Simulation summary

Formula	Space group	System	experiment	Method	Remark	Calculated lowest direct bandgap [eV]
MgO	Fm-3m	-	band gap = 7.8 eV (rock-salt, approximate)	GW (G0W0@PBEsol)	-	6.922
beta-Zr$_2$N$_2$S	-	-	-	PBE	-	1.639
wurtzite MgS	P6$_3$mc, hexagonal	-	-	PBE0@PBE	-	5.073
CdIn$_2$O$_4$	Fd$\bar{3}$m, cubic	constrained to the CdGa$_2$O$_4$ lattice	-	PBE0@PBE	-	3.973
Al$_2$NP	R3m, rhombohedral	+1% uniaxial deformation along [11$\bar{2}$0]	-	PBE0	-	0.821
SnGe3Si12	Cm	+2.4% biaxial strain in the (100) plane	-	HSE06@PBE	doubtful: the step to a band edge, which was taken from another method's bands, may not hold here	0.964
Sr2TiPbO6	P4/mmm	-	-	LDA	-	1.948
GeSe	-	sheet, -0.8% uniaxial strain in its plane, at right angles to a shortest lattice vector	-	HSE06@PBE	-	3.145
α-LiMgP	-	uniaxial strain ∥ [110]: +1%, transverse dimensions constant	-	HSE06@PBE	-	3.267
SrCd$_2$As$_2$	P$\bar{3}$m1, trigonal	-	-	HSE06@PBE	-	0.879
Si$_2$GeO$_6$	C2, monoclinic	-	-	PBE+U	-	4.756
Cd2ZnSSe2	I-4m2	-	-	PBEsol0	-	2.253
TiO2	Pnma	+1.5% shear strain between [100] and [001]	unstrained TiO2 (anatase, I41/amd): smallest direct gap = 3.5 eV	GFN1-xTB (tight binding)	doubtful: it relaxed to a cell whose proportions differ from the given one's by over 8%	2.130
CdSn$_2$ZnO$_4$	P4mm, tetragonal	at a pressure of 6 GPa	-	revTPSS	-	0.595
GaS	P$\bar{6}$m2, hexagonal	+3% equibiaxial strain in (0001), other strain components zero	unstrained GaS (phase not stated): smallest direct gap = 3.05 eV (single crystal, 77 K)	GW (G0W0@PBE)	-	2.036
RbI	Fm$\bar{3}$m, cubic	constrained to the RbBr lattice	unstrained RbI (rocksalt, Fm-3m): band gap = 6.1 eV	GW (G0W0@LDA)	-	6.189